rVV10 gives ZrSnSe2Te2 (P3m1) a lowest optical phonon at the zone centre (negative if imaginary) of 19.96 cm⁻¹. CAM-B3LYP+SOC predicts that Sr$_{2}$Ca$_{2}$Pb$_{2}$P$_{2}$BiSb (#8) (remark: doubtful: it relaxed to a cell whose proportions differ from the given one's by over 8%) has a calculated band gap of 2.0 eV. optPBE-vdW predicts that ordered Si$_{2.5}$Ge$_{1.5}$C (#160) has a density of states within about 0.2 eV of the Fermi level of 0.126 states/eV per atom. DFT (PBEsol) predicts that Ba$_{2}$Zn$_{2}$SiGa (#187) has an elastic constant C33 of 67.66 GPa, an elastic constant C44 of 22.19 GPa, a Drude plasma energy (mean over directions) of 3.243 eV, a Drude plasma energy (in the basal plane) of 3.939 eV, a Drude plasma energy (along c) of 0.713 eV and a resistivity times mean free path, ρλ (mean over directions) of 25.08 10⁻¹⁶ Ω m². r2SCAN meta-GGA gives In$_{2}$SbTe (#123) a lattice constant a of 4.364 Å, a lattice constant c of 6.098 Å, a density of 6.849 g/cm³ and a mean distance to the nearest neighbour of 3.049 Å. r2SCAN meta-GGA gives NbNiGe (#129) a volume of 14 Å³ per atom. r2SCAN meta-GGA gives MgGa$_{2}$Zn$_{2}$ (#139) a density of 5.608 g/cm³, a mean distance to the nearest neighbour of 2.597 Å, a lattice constant a of 3.918 Å, a lattice constant c of 11.36 Å and a mean distance from the Zn site to its 8 nearest neighbours of 2.657 Å. DFT (PBEsol) gives TlInCl$_{3}$ (#146) (biaxially strained by -0.75% in the (0001) plane) an energy relative to the unstrained cell of 0.207 meV/atom and a mean in-plane stress, positive in tension of -0.137 GPa. HSE06 hybrid DFT predicts that Rh$_{3}$NiGa$_{2}$ (#164) (+0.75% shear deformation between [0001] and [11$\bar{2}$0]) has a net magnetic moment of 0.3 μB per atom. r²SCAN+D3(BJ)-ATM predicts that Be$_{2}$PN$_{3}$ (#36) has a lowest optical phonon at the zone centre (negative if imaginary) of 332.4 cm⁻¹, a mean electronic relative permittivity of 4.342 and a long-wavelength refractive index (mean over directions) of 2.084. LAK predicts that TaMoN$_{2}$ (#36) (remark: doubtful: it includes the strain energy of another functional's geometry) has a formation energy of -0.8 eV per atom. Experiment gives Au3In (Pmmn) a volume of 17.98 Å³/atom (diffraction). HSEsol+SOC predicts that Au$_{3}$In (#139) has a volume of 18 Å³ per atom. DFT-LDA predicts that CsNaCdO$_{2}$ (#12) has a volume of 18 Å³ per atom. Measurements on unstrained SrZrSi2O7 (P21/c) find a volume of 13.28 Å³/atom (295 K, diffraction). rigid-ion Morse (force field) gives SrZrSi2O7 (C2) (-1% biaxial strain in the (001) plane) a volume of 13 Å³ per atom. DFT-LDA gives V (#229) ([111] axis strained uniaxially by +0.75%) (remark: doubtful: the average over energy may be far from the value at the Fermi level itself, and can even change the other way) a density of states within about 0.2 eV of the Fermi level of 1.804 states/eV per atom. OFR2 predicts that CoNiCu$_{4}$ (#10) (remark: doubtful: it includes the strain energy of another functional's geometry) has an energy of mixing from NiCu2 and CoCu2 in the P-3m1 structure of 9.548 meV/atom. vdW-DF3-opt2 gives InAuSn (#139) a formation energy of -0.1 eV per atom. PET-MAD-S 1.6 (machine-learned potential) predicts that ordered TiSi$_{0.75}$Ge$_{0.25}$ (#8) has a transverse speed of sound in a polycrystal of 4.176 km/s and an elastic Debye temperature of 558.1 K. In the lab, LaScO3 (Pnma) shows a volume of 13.31 Å³/atom (diffraction). optPBE-vdW gives LaScO$_{3}$ (#148) a volume of 15 Å³ per atom. DFT (PBEsol) gives B2 RhZn (lattice fixed to that of RhAl) a density of states within about 0.2 eV of the Fermi level of 0.778 states/eV per atom, a mean Fermi velocity of 4.733 10⁵ m/s, a Drude plasma energy (mean over directions) of 7.143 eV and a resistivity times mean free path, ρλ (mean over directions) of 7.276 10⁻¹⁶ Ω m². DFT (PBEsol) gives Ca$_{2}$CuInS$_{4}$ (#121) an elastic constant C33 of 74.12 GPa, an elastic constant C44 of 2.08 GPa and a Poisson's ratio (Hill average) of 0.448. AM05 predicts that L10 PtPd (P4/mmm) has a calculated band gap of 0.0 eV. TASK gives Sr$_{2}$ScTaO$_{6}$ (#87) a mean electron effective mass of 0.73 electron masses. BEEF-vdW predicts that MoNb3C2N2 (P3m1) has a density of states within about 0.2 eV of the Fermi level of 0.314 states/eV per atom. r2SCAN meta-GGA gives Pb3Zn2Te5 (I-4m2) (on the lattice of Hg3Zn2Te5) a mean distance to the nearest neighbour of 2.698 Å and a mean distance from the Pb site to its 4 nearest neighbours of 2.940 Å. PET-OMat-S (machine-learned potential) gives Ba$_{3}$PtAu$_{2}$Sb$_{3}$ (#155) a bulk modulus of 50 GPa. DD-RSH-CAM predicts that Ge2 S1 Se2 Te1 (Cm, #8) (in the unit cell of Si2STeSe2) has a calculated smallest direct gap of 1.959 eV. AM05 gives Mn$_{3}$FeB$_{4}$ (#6) a density of states within about 0.4 eV of the Fermi level of 0.547 states/eV per atom, a spin polarisation near the Fermi level of -13.25 % and a largest spin moment on one atom of 1.967 μB. HSE06+D3(BJ) predicts that YZnAsS (R-3m) (on the lattice of YZnPS) has a calculated smallest direct gap of 1.894 eV. WC predicts that InGaPBi (#156) (remark: without LO-TO splitting) has a highest zone-center phonon frequency of 323 cm⁻¹. PET-OMat-S (machine-learned potential) gives YNi4Si (Cmmm) a volume of 14 Å³ per atom. DFT-LDA gives W$_{3}$Rh (#225) a volume of 15 Å³ per atom.